| formula | symmetry | system | lab value | method | remark | result |
|---|---|---|---|---|---|---|
| SnSe | P63/mmc | - | SnSe (GeS-type orthorhombic (Phase I), Pnma): bulk modulus 39.8 GPa (powder, 300 K, EOS fit to synchrotron XRD P-V data) | r²SCAN+rVV10 | - | bulk elastic modulus 52 GPa |
| O3-NaRhO2 | R-3m | +1.5% biaxial strain in the (0001) plane | unstrained NaRhO2 (R-3m): band gap 1.8 eV (298 K, UV-vis diffuse reflectance) | HSE06 | - | computed minimum vertical band gap 3.470 eV |
| orthorhombic TaNbP2 | Imm2 | +2.4% biaxial strain parallel to (010) | - | SevenNet-0 (machine-learned potential) | without LO-TO splitting | top zone-centre optical mode 310 cm⁻¹ |
| orthorhombic PtNi2GeSi2 | Pmm2 | - | - | GGA-PBE | - | cell volume per atom 13 Å3/atom |